CuIn2Sn2 in C2/c, +0.5% biaxial strain in the (100) plane
functional: PBEsol
remark: doubtful
E(ε) − E(0): 0.404 meV atom⁻¹

ordered Sn0.5Si0.5O2 in P2, no. 3, +1.6% equibiaxial strain in (100)
functional: PBEsol
cell length a: 5.679 angstrom
b: 5.361 angstrom
unit cell dimension c: 8.530 angstrom
mass per unit volume: 4.091 g/cm³
mean nearest-neighbour distance: 1.726 angstrom
minimum first-shell coordination distance d_min of Si: 1.637 angstrom

rutile molybdenum dioxide
functional: r2SCAN
remark: doubtful
DOS near EF (about ±0.2 eV): 0.199 states/eV per atom
spin polarization near the Fermi level: 100 %

Hg1 Li3 in I4/mmm, no. 139
functional: vdW-DF-cx
V/N: 16.7 Å^3/atom
lab value: Hg1 Li3 (Fm-3m): volume = 17.65 Å³/atom (diffraction)

Al6 Ba1 Hf1 Ni4 in P6/mmm, no. 191
functional: LDA
DOS near EF (about ±0.4 eV): 0.586 states/eV per atom

Al2O3 in R3m
functional: LDA
remark: doubtful: it includes the strain energy of another functional's geometry
formation energy from the elements: -3.35 eV atom⁻¹
lab value: Al2O3 (α, R-3c): formation enthalpy = -1669.8 kJ/mol (298 K)

Hf2GeSn in R3m
functional: WC
V/N: 21.9 Å^3/atom

germanium diselenide (GeSe2) in Fdd2, no. 43, +1.5% equibiaxial strain in (001)
functional: PBE
remark: doubtful
hole eff. mass (directional harmonic avg.): 2.966 m0

barium hydride (BaH2) in Fm-3m, no. 225
functional: r2SCAN
V/N: 21.1 Å^3/atom
lab value: BaH2 (Pnma): volume = 18.54 Å³/atom (diffraction)

ordered Zr0.75Ti0.25O2 in I-42m, no. 121, -1.5% equibiaxial strain in (001)
functional: PBE
cell length a: 4.994 angstrom
unit cell dimension c: 10.67 angstrom
mass per unit volume: 5.611 g/cm³
mean nearest-neighbour distance: 1.973 angstrom
minimum first-shell coordination distance d_min of Ti: 1.851 angstrom
distance from Ti to its farthest first-shell neighbor: 1.851 angstrom

As2 Ga3 Sb1 in I-4m2, no. 119
functional: PBE
V/N: 25.8 Å^3/atom

TiMo3Al2C2 in P3m1
functional: PBEsol
remark: doubtful: the k-mesh, or the interpolation on it, may be too coarse
DOS near EF (about ±0.2 eV): 0.372 states/eV per atom

praseodymium oxychloride (PrOCl) in P4/nmm, no. 129, +3% equibiaxial strain in (001)
functional: PBE
total magnetic moment per atom: 0.67 μB per atom

TiHfNbN3 in P3m1, on the lattice of TiTaNbN3
functional: PBE
DOS near EF (about ±0.2 eV): 0.379 states/eV per atom

Ba1 O9 Pb2 Ti3 in Cmmm, no. 65
functional: PBE
remark: doubtful: it includes the strain energy of another functional's geometry
formation energy from the elements: -2.51 eV atom⁻¹

Gd2 P1 Se1 in R-3m, no. 166
functional: PBE
remark: doubtful
DOS near EF (about ±0.2 eV): 0.524 states/eV per atom

ordered Sn0.5Ge0.5 in R3m, no. 160, biaxially strained by +1.6% in the (0001) plane, cell otherwise fixed
functional: MACE-MPA-0 (machine-learned potential)
E(ε) − E(0): 4.259 meV atom⁻¹
mean in-plane stress σ∥ (positive = tensile): 1.383 GPa

NaFe4Sb12 in Im-3, +1.5% biaxial strain in the (001) plane
functional: PBE
mass per unit volume: 7.103 g/cm³
mean nearest-neighbour distance: 2.623 angstrom
minimum first-shell coordination distance d_min of Sb: 2.557 angstrom
distance from Sb to its farthest first-shell neighbor: 2.594 angstrom
lattice strain perpendicular to the (001) planes: -0.617 %

Ga2AlAs3 in Imm2
functional: HSE06@PBE
calculated minimum direct band gap: 1.407 eV

Cu3 Rh1 in Cmme, no. 67
functional: PBE
remark: doubtful: it includes the strain energy of another functional's geometry
formation energy from the elements: 0.12 eV atom⁻¹

Al2 Nb1 O8 Ta1 in C2/m, no. 12
functional: PBE
⟨dNN⟩ (Al site, 6-fold coordination): 1.953 angstrom

C1 Ge2 Sn9 in P3m1, no. 156
functional: PBEsol
V/N: 29.7 Å^3/atom

Se2 Sn1 Zn1 in I4/mcm, no. 140
functional: LDA
DOS near EF (about ±0.4 eV): 0.414 states/eV per atom

Ge1 S4 Se4 Sn3 in P-3m1, no. 164
functional: GLLB-SC
electron effective mass: 0.63 m0